First-principles data

A15 AuV3 in No. 223 by r2SCAN+SOC -> formation energy per atom -0.1 eV per atom
hexagonal NiZrGe in No. 186 by PET-OMat-S (machine-learned potential) -> Hill-averaged shear modulus GH 81.60 GPa, modulus of elasticity (Hill average) 204.9 GPa, C11 253.2 GPa, C12 103.0 GPa, C13 87.78 GPa, C33 203.4 GPa
orthorhombic Au3Pt2Y in No. 44 by DFT-r2SCAN -> mean atomic volume 19 Å³/atom
monoclinic Sc4GeO8 in No. 12, same cell size and shape as Ga4GeO8 by DFT-r2SCAN -> calculated band gap Eg 4.2 eV
In4As3Bi in P-43m by DFT-PBEsol (remark: without LO-TO splitting) -> highest Γ-point phonon frequency 198 cm⁻¹
cubic AlLiC in No. 216 by PBEsol+D3(BJ) -> calculated min. direct gap 3.389 eV
B1 rubidium chloride by PET-OMAD-S (machine-learned potential) -> bulk modulus B0 16 GPa [measured: bulk modulus 18.7 GPa (4.2 K)]
RbLi2As in R-3m by WC -> mean atomic volume 25 Å³/atom
L12 AgCu3 in Pm-3m by optB88-vdW -> formation energy per atom 0.1 eV per atom
monoclinic InMnAg2O4 in No. 12 by HISS -> mean atomic volume 13 Å³/atom
cubic SnRb2H6 in No. 225 by DFT-HSE06 -> calculated min. direct gap 2.829 eV
HfRuIrSi2 in I-4m2 by DFT-HSE06 -> formation energy per atom -1.0 eV per atom
orthorhombic TiHf3C4 in No. 65 by DFT-HSE06 -> formation energy per atom -1.0 eV per atom
Mg5STe4 in I-4 by DD-PBE0 -> calculated min. direct gap 3.590 eV
tetragonal PdNi3 in No. 139 by DFT-HSE06 -> magnetic moment per atom 0.8 μB/atom [measured: Ni0.75Pd0.25 (alloy, Fm-3m): saturation moment per atom 0.59 μB]
hcp rhodium metal, at 12 GPa by PET-OMAD-S (machine-learned potential) -> mean atomic volume 13 Å³/atom [measured: Rh (Fm-3m) at ambient pressure: volume 13.75 Å³/atom (diffraction)]
tetragonal Pb2Fe in No. 136 by DFT-r2SCAN (remark: not the ground state) -> magnetic moment per atom 0.9 μB/atom
La2AuAl7 in P-4m2 by OFR2 -> mean atomic volume 21 Å³/atom
rhombohedral Ga4PSb3 in No. 160 by DFT-PBEsol -> mean atomic volume 26 Å³/atom
tetragonal ZnAgAu2 in No. 123 by MACE-MPA-0 (machine-learned potential) -> mean atomic volume 17 Å³/atom
tetragonal Pb4CGe3 in No. 115 by r2SCAN+rVV10+SOC -> calculated band gap Eg 0.0 eV
monoclinic AlAsO4 (aluminum arsenate) in No. 4 by DFT-r2SCAN -> calculated band gap Eg 5.0 eV
tetragonal ZnIr2Zr in No. 123 by DFT-PBEsol -> elastic-constant Debye temperature TD 325.5 K
orthorhombic AlGa4Sb5 in No. 44, +2.25% [001]/[010] shear strain by B3PW91 -> calculated min. direct gap 1.024 eV [measured: Al0.2Ga0.8Sb (alloy, F-43m): band gap 0.94 eV (300 K, cast ingot, p-type 8.6e17 to 2.8e18 cm-3, optical)]
OsO4 in I-42m by rVV10 (remark: without LO-TO splitting) -> highest Γ-point phonon frequency 965 cm⁻¹
orthorhombic Ni2La2AsP in No. 38 by PBEsol+DMFT -> largest long-lived d-shell local moment in the paramagnetic state 0.049 μ_B, maximum instantaneous local moment of a d shell 1.000 μ_B, quasi-particle mass in units of the bare band mass 1.140
Ti2PdSb3 in P-4m2 by SCAN -> mean atomic volume 20 Å³/atom
trigonal In4Li5 in No. 164 by DFT-PBEsol -> electron-phonon resistivity at 300 K 13 μΩ cm
cadmium germanium phosphide chalcopyrite, -0.5% (001) biaxial strain by PBE0 -> mean atomic volume 22 Å³/atom [measured: unstrained CdGeP2 (I-42d): volume 22.15 Å³/atom (diffraction)]
Na2LiInBr2Cl4 in P1, -1.6% uniaxial strain along [100] by DFT-PBEsol -> calculated band gap Eg 3.4 eV
trigonal Cd2CaAs2 in No. 164 by TASK -> calculated band gap Eg 1.5 eV
monoclinic SnAuPd4 in No. 12, +1.5% axial strain along [001] at fixed cross-section by SevenNet-0 (machine-learned potential) (remark: without LO-TO splitting) -> highest Γ-point phonon frequency 152 cm⁻¹